Task: estimate the LDA result for KMgBO3 (space group P63/mmc).
Answer: atomic volume 10.6 A^3/atom
When KMgBO3 (P213) is measured, the volume is 13.30 Å³/atom (295 K, diffraction).

Q: What does r2SCAN give for wurtzite GaSb (space group P63mc) (initially wurtzite)?
A: The atomic volume is 28.8 A^3/atom.

Task: estimate the LDA result for PbCr2SiO6 (space group P4mm) (same cell size and shape as PbCr2GeO6).
Answer: magnetization M 0.40 μ_B/atom

Q: What does r2SCAN give for cubic LuH2?
A: The lowest zone-center optical phonon frequency (negative if imaginary) is 999.0 cm-1.

Task: estimate the r2SCAN result for SnGeO4 (space group Pnc2) (+1.5% biaxial strain in the (001) plane).
Answer: longest O bond length in the first coordination shell 2.094 Å and ε_zz (z normal to the (001) plane) -1.310 %

Q: What does PET-MAD-S 1.6 (machine-learned potential) give for Al2Cu (space group I4/mmm)?
A: The atomic volume is 14.1 A^3/atom.
Experiment gives Al2Cu (I4/mcm) a volume of 14.96 Å³/atom (diffraction).

Task: estimate the PBE result for Sr2RuNbO6 (space group P4/mmm).
Answer: magnetization M 0.12 μ_B/atom

Task: estimate the PBE result for CdMnO2 (space group R-3m) ((0001) biaxial strain, ε = -2.4%) (remark: doubtful).
Answer: DOS within ~0.2 eV of E_F 0.195 states/eV per atom and DOS spin polarization near E_F 83.12 %

Task: estimate the r2SCAN result for CsBi (space group P21/c) (shear strain of +6.75% between the [001] and [010] directions).
Answer: average electron effective mass 0.56 m_e

Task: estimate the GFN1-xTB (tight binding) result for ordered Si0.5Ge0.25Sn0.25 (space group P-4m2) ((110) biaxial strain, ε = +0.5%).
Answer: atomic volume 25.1 A^3/atom

Q: What does PBE+U give for SmMnO3 (space group Pnma)?
A: The formation energy is -3.00 eV atom⁻¹.

Q: What does HSEsol give for Sc2GaN3 (space group P3m1) (same cell size and shape as In2GaN3)?
A: The calculated minimum vertical band gap is 3.111 eV.